Na2LiSbO4 (P-6m2), -1% biaxial strain in the (0001) plane
functional: HSE03
calculated energy gap: 0.0 eV

Ge3Pd8Si (Pmm2, #25)
functional: WC
calculated energy gap: 0.0 eV

B3PSb2 (P3m1), +2% biaxial strain in the (0001) plane
functional: HSE06+D3(BJ)
calculated energy gap: 1.2 eV

B1 muriate of potash
functional: HSE06@PBE
calculated energy gap: 6.5 eV
experimental value: band gap 8.5 eV

BrMn2P (P-6m2, #187)
functional: rev-vdW-DF2
calculated energy gap: 0.0 eV

AlGa2N3 (Imm2, #44)
functional: PBEsol+D3(BJ)
calculated energy gap: 2.2 eV
experimental value: AlGa2N3 (alloy, P63mc): band gap 4.09 eV (film, photoluminescence peak)

zirconium(IV) chloride (P2/c, #13), +2.4% shear deformation between [001] and [010]
functional: HSE
calculated energy gap: 4.8 eV

BST 50/50 (P4mm, #99), -1.6% uniaxial strain parallel to [110]
functional: SCAN
calculated energy gap: 2.3 eV
experimental value: Ba0.5Sr0.5TiO3 (alloy, Pm-3m): optical gap 3.96 eV (film)

BaSrSb4O12 (P2/m), -2.25% biaxial strain in the (001) plane
functional: HSE06@PBE
calculated energy gap: 4.9 eV

lead zirconate titanate 50/50 (Pmm2, #25), (010) in-plane biaxial strain of +1.5%
functional: HSEsol
calculated energy gap: 3.3 eV

NiAs-type palladium monoantimonide
functional: vdW-DF-cx
calculated energy gap: 0.0 eV
experimental value: band gap 0 eV (B8_1, a metal, no gap)

AsCuZn (F-43m, #216), (001) in-plane biaxial strain of -2%
functional: GGA-PBE
calculated energy gap: 0.0 eV

TiO2 (P42/nmc)
functional: HSE
calculated energy gap: 3.9 eV
experimental value: TiO2 (phase not stated): band gap 3.15 eV (approximate)

La3N3O4Ti2 (I-4m2, #119)
functional: GGA-PBE
calculated energy gap: 1.0 eV

GaIn2N3 (Cm, #8), +2.4% uniaxial strain parallel to [001]
functional: HSE06+D4
calculated energy gap: 1.0 eV

GaIn5N6 (P3m1, #156), -3% [11-20] uniaxial strain, lateral dimensions fixed
functional: r2SCAN+rVV10
remark: doubtful: the gap is so narrow that the bands may be crossed or inverted
calculated energy gap: 0.1 eV

AlGaNP (Cm, #8), (010) in-plane biaxial strain of -3%
functional: HSE06@PBE
calculated energy gap: 1.2 eV

As3Ca5H (P63/mcm, #193), +2% (0001) biaxial strain, out-of-plane dimension fixed
functional: B3LYP
calculated energy gap: 1.5 eV

silicon dioxide (P3121, #152), at 5 GPa
functional: GGA-PBE
calculated energy gap: 6.0 eV
experimental value: SiO2 (quartz, P3121) at ambient pressure: band gap 9.0 eV (approximate)

Ge4Hf2NbTa (Pmmm, #47)
functional: GGA-PBEsol
calculated energy gap: 0.0 eV

α-trisilicon tetranitride, (0001) in-plane biaxial strain of +2%
functional: HSE06@PBE
calculated energy gap: 5.7 eV
experimental value: unstrained Si3N4 (P31c): optical gap 5.6 eV (powder, diffuse reflectance edge)

α-lithium gallium oxide, -1.5% [0001] uniaxial strain, lateral dimensions fixed
functional: PBE0@PBE
calculated energy gap: 6.5 eV
experimental value: unstrained LiGaO2 (orthorhombic, Pna21): band gap 5.6 eV

AlCd2 (I4/mmm), on the lattice of AlAu2
functional: AM05
calculated energy gap: 0.0 eV

AlIn3N4 (Imm2)
functional: r²SCAN
calculated energy gap: 0.3 eV

Ti3MoSi3Ge (Pmm2), +1.2% biaxial strain in the (001) plane
functional: GGA-PBEsol
calculated energy gap: 0.0 eV

C6Ta5W (Cmmm, #65)
functional: LDA
calculated energy gap: 0.0 eV

PtPd (R-3m), on the lattice of FePd
functional: GGA-PBEsol
calculated energy gap: 0.0 eV

Zn3CdS2SeTe (Cm), +0.5% biaxial strain in the (001) plane
functional: HSE06@PBE
calculated energy gap: 1.3 eV

Mg2O3Zn (Immm, #71), (001) in-plane biaxial strain of +3%
functional: GGA-PBE
calculated energy gap: 2.7 eV

SnO (Pmn21), at 1 GPa
functional: LDA
calculated energy gap: 1.3 eV
experimental value: SnO (P4/nmm) at ambient pressure: band gap 0.7 eV (indirect, optical absorption)

BrCaPPb (Pmm2, #25)
functional: AM05
calculated energy gap: 0.0 eV

R-niobia
functional: GGA-PBE
calculated energy gap: 2.3 eV
experimental value: Nb2O5 (phase not stated): band gap 3.4 eV (n-type)